Compound & Symmetry & Case & measured & Functional & MFA antiferromagnetic ordering temperature T_N by total-energy mapping with the HSE06 hybrid functional [K] & θ$_{CW}$ (HSE06, fit to magnetic configurations) [K] & Magnon bandwidth W from a fit to HSE06 energies of magnetic configurations [meV] & Magnon speed from a fit to HSE06 energies of magnetic configurations [km s⁻¹] \\
\hline
manganese selenide & P4/nmm, tetragonal & transition: Néel & MnSe (Fm-3m): Curie-Weiss temperature = -360 K & HSE06 fit to orders & 1095 & -1763 & 113 & 34.6 \\
Li$_2$Fe$_2$Ru$_2$O$_9$ & P3c1, trigonal & transition: Néel & - & HSE06 fit to orders & 789 & -669 & 197 & 17.0 \\
Fe$_3$O$_2$F$_5$ & P2$_1$/c, monoclinic & transition: Néel & - & HSE06 fit to orders & 654 & -762 & 81 & 12.5 \\
Ca$_4$Cu$_3$TiO$_9$ & Ima2, orthorhombic & transition: Néel & - & HSE06 fit to orders & 719 & -862 & 429 & 177.7 \\
LiMnF3 & R3c & transition: Néel & - & HSE06 fit to orders & 64 & -68 & 7 & 2.3 \\
Nb$_2$VS$_4$ & Pmma, orthorhombic & transition: Néel & - & HSE06 fit to orders & 726 & -576 & 139 & 56.9 \\
monoclinic MnO₅SiY & C2/c & transition: Néel & - & HSE06 fit to orders & 35 & -44 & 5 & 2.3 \\
MnTcO3 & R3c & transition: Néel & - & HSE06 fit to orders & 499 & -596 & 103 & 10.4 \\
La2Tc3O9 & P-3c1 & transition: Néel & - & HSE06 fit to orders & 1218 & -1325 & 232 & 48.4 \\
MgMoO$_3$ & Pnma, orthorhombic & transition: Néel & - & HSE06 fit to orders & 298 & 147 & 149 & 11.5 \\
Cs$_2$Na$_2$Tc$_2$O$_3$(PO$_4$)$_2$ & R32, rhombohedral & transition: Néel & - & HSE06 fit to orders & 1508 & -1712 & 251 & 81.6 \\
CuSO4 & C2/c & transition: Néel & CuSO4 (Pnma): Curie-Weiss temperature = -77.5 K & HSE06 fit to orders & 28 & -24 & 15 & 8.3 \\